Pd₂Ag₂Al (I4/mmm, tetragonal) was studied in r²SCAN, where its intrinsic resistivity at 300 K equals 3.8 uOhm cm.
SrMgAu₂Zn₂ (P-3m1, trigonal) was studied in HISS, where its calculated band gap E_g equals 0.00 eV.
Within MS1, Sc3C2 (P-3m1) is found to have a D(E) averaged from about 0.2 eV below to about 0.2 eV above E_F of 0.407 states/eV per atom.
Within r²SCAN, BaScAuTe3 (P21/m) is found to have an electron band mass of 0.45 m₀.
CaMgLaAg (P4mm, tetragonal) was studied in PET-OMat-S (machine-learned potential), where its lowest optical phonon frequency at Γ (imaginary shown as negative) equals 78.15 cm^-1.
TiMoC (Cm, monoclinic) was studied in HSE, where its calculated band gap E_g equals 0.00 eV.
Within r²SCAN, RbNaH₂Cl₄ (I422, tetragonal) is found to have an electron band mass of 0.45 m₀.
Rb₂PdSeS (C2/m, monoclinic) was studied in GGA-PBEsol, where its Hill shear modulus equals 15.59 GPa, its E_Hill equals 40.25 GPa, its highest zone-center phonon frequency of the computed cell equals 305.2 cm^-1, its mixing energy relative to Rb₂PdS₂ and Rb₂PdSe₂ in the Immm structure equals 5.569 meV per atom, its ν_VRH equals 0.291 and its longitudinal sound speed in the polycrystalline material equals 3.334 km s⁻¹.
Mg₂SnGeS₆ (R3, rhombohedral) was studied in LDA, where its calculated minimum vertical band gap equals 1.061 eV.
Within PBEsol+D4, RbNaTeBr₆ (P312, trigonal) is found to have a B_0 of 10 GPa.
PdIn (P2₁3, cubic) was studied in AM05, where its D(E) averaged from about 0.2 eV below to about 0.2 eV above E_F equals 0.289 states/eV per atom.
Cs₂NaWF₆ (Fm-3m, cubic) was studied in r²SCAN, where its D(E) averaged from about 0.2 eV below to about 0.2 eV above E_F equals 1.629 states/eV per atom.
Within GGA-PBEsol, Ti₂MoSn (Cmcm, orthorhombic) (remark: without LO-TO splitting) is found to have a highest phonon wavenumber at q = 0 (without LO–TO splitting) of 311 cm^-1.
Within PBEsol+D3, NaSrAs (F-43m, cubic) is found to have a V/N of 29.9 Å³/atom. In experiments on NaSrAs (P-62m), the volume is 27.04 Å³/atom (diffraction).
BeZnS₂ (Pmc2₁, orthorhombic) was studied in GGA-PBEsol (remark: doubtful), where its electron band mass equals 0.40 m₀.
LiGaSe2 (I-42d) was studied in r²SCAN+D4 (remark: without LO-TO splitting), where its highest phonon wavenumber at q = 0 (without LO–TO splitting) equals 351 cm^-1.
Within PET-OMAD-S (machine-learned potential), Cd₇STe₆ (R-3m, rhombohedral) is found to have a second-order elastic constant C44 of 30.81 GPa, a ν_VRH of 0.327, a longitudinal sound speed in the polycrystalline material of 3.399 km s⁻¹, an aggregate shear-wave velocity V_S of 1.725 km s⁻¹ and an elastic Debye temperature θ_D of 194.6 K.
zinc-blende aluminium nitride (biaxial ε_∥ = -1.5%, (001) plane) was studied in DSH, where its calculated band gap E_g equals 5.34 eV. When unstrained AlN (zincblende, F-43m) is measured, the band gap is 5.4 eV (indirect).
Zr₄Rh₄BiSb₃ (P-43m, cubic) was studied in GGA-PBEsol, where its B_0 equals 148 GPa.
Within PET-OMat-S (machine-learned potential), MnAlSi (I4/mmm, tetragonal) (fixed MnGaSi cell) (remark: without LO-TO splitting) is found to have a highest phonon wavenumber at q = 0 (without LO–TO splitting) of 446 cm^-1.
Within GGA-PBEsol, Mg₂Zn₃Se₅ (R3m, rhombohedral) (remark: without LO-TO splitting) is found to have a highest phonon wavenumber at q = 0 (without LO–TO splitting) of 325 cm^-1.
Within HSE, LaBiAl₂O₆ (Imm2, orthorhombic) (+3% axial strain in the [100] direction) is found to have a V/N of 11.1 Å³/atom.
Within HSE03, NbVAu₂ (P4/mmm, tetragonal) (biaxial ε_∥ = +0.75%, (110) plane) is found to have a V/N of 16.3 Å³/atom.
Zn₃Al (P-6m2, hexagonal) was studied in GGA-PBEsol, where its c-axis resistivity–mean free path product equals 5.850 10⁻¹⁶ Ω m².